DFT results

WC run on wurtzite CdS [P63mc] finished: average volume per atom = 24.7 Å3/atom [experimental value: volume 25.12 Å³/atom (diffraction)]
DFT-PBEsol run on CdMoTa2 [Fm-3m, no. 225] (remark: without LO-TO splitting) finished: highest-frequency Γ mode without LO–TO splitting = 194 cm⁻¹
DFT-PBEsol run on Pd2Pt2GeSi [P-6m2] finished: crystal density = 13.50 g cm⁻³, mean nearest-neighbour (NN) spacing = 2.545 Å, a-axis length = 4.239 Å, cell parameter along the c axis = 5.564 Å, ⟨d⟩ from the Pt site to its 14 NNs = 2.810 Å
GW (G₀W₀@PBE) run on SnSiO4 [Cmmm] finished: computed E_g (direct) = 4.192 eV
DFT-PBE run on AlInO3 [Pm-3m, no. 221] finished: formation energy from the elements = -1.79 eV per atom
DFT-PBEsol run on Ga3In2P2As3 [Cm, no. 8], (010) biaxial strain, ε = +1% finished: longest In–X distance (X = first-shell neighbor) = 2.642 Å, lattice strain Δd/d_0 of the (010) planes = -0.587 %
PET-MAD-S 1.6 (machine-learned potential) run on Ga2CaSb2 [R-3m, no. 166] (remark: without LO-TO splitting) finished: highest-frequency Γ mode without LO–TO splitting = 255 cm⁻¹
DFT-PBE run on NbZrHf2O8 [P-4m2, no. 115] (remark: doubtful: the average over energy may be far from the value at the Fermi level itself, and can even change the other way) finished: DOS within ~0.4 eV of E_F = 0.261 states/eV per atom
DFT-PBEsol run on Al4PAs3 [Pmm2], +2% biaxial strain in the (001) plane finished: longest As–X distance (X = first-shell neighbor) = 2.483 Å, lattice strain Δd/d_0 of the (001) planes = -2.102 %
MACE-MPA-0 (machine-learned potential) run on YAlN2 [P-6m2] finished: stiffness matrix element C44 = 107.6 GPa, ν_H = 0.314
PBE0@PBE run on GeSiO4 [Pc, no. 7], (001) biaxial strain, ε = +1.5% finished: computed E_g = 7.38 eV
DFT (LDA) run on AlCuCl2Br2 [Cm, no. 8], -2% axial strain in the [010] direction finished: average volume per atom = 21.8 Å3/atom
DFT-PBEsol run on SnSi4C5 [Cm, no. 8], +0.5% axial strain in the [010] direction finished: electron band mass = 0.29 m_e
vdW-DF-cx run on BiRuO3 [R3c], -3.6% biaxial strain in the (0001) plane finished: DOS within ~0.2 eV of E_F = 0.777 states/eV per atom
WC run on AgAu [Pm-3m, no. 221] (remark: doubtful) finished: Fermi-surface average of v_F = 11.21 10⁵ m/s
GFN1-xTB (tight binding) run on Si5C7 [Cm], +1% biaxial strain in the (010) plane finished: DOS within ~0.4 eV of E_F = 0.123 states/eV per atom
rigid-ion Morse (force field) run on ZrGeSi2O8 [C2/m, no. 12] finished: average volume per atom = 9.6 Å3/atom
MACE-MPA-0 (machine-learned potential) run on AlRu3 [Fm-3m, no. 225], 12 GPa finished: average volume per atom = 13.4 Å3/atom
DFT-PBEsol run on TlPbI3 [Pm-3m] (remark: doubtful) finished: one-third of the trace of the high-frequency dielectric tensor = 7.778, long-wavelength index of refraction (isotropic average) = 2.789
DFT-HSE06 run on Ga4InAlP4As2 [Cm, no. 8], (100) biaxial strain, ε = +1% finished: computed E_g (direct) = 1.972 eV
PET-OMat-S (machine-learned potential) run on NbHf4N5 [I4/mmm, no. 139], (001) biaxial strain, ε = +3% finished: average volume per atom = 12.1 Å3/atom
DFT (LDA) run on RuTaP2 [Pmm2, no. 25] finished: DOS within ~0.2 eV of E_F = 0.470 states/eV per atom, Fermi-surface average of v_F = 4.203 10⁵ m/s
DFT-PBEsol run on IrTiSi2 [Pmmm, no. 47] finished: bulk modulus = 204 GPa
PET-MAD-S 1.6+D3(BJ) (machine-learned potential) run on ZrGe2SiO8 [Cmmm, no. 65], (001) biaxial strain, ε = +0.8% finished: energy difference ΔE with respect to the unstrained lattice = 1.537 meV atom⁻¹, mean in-plane normal stress in the tension-positive convention = 3.101 GPa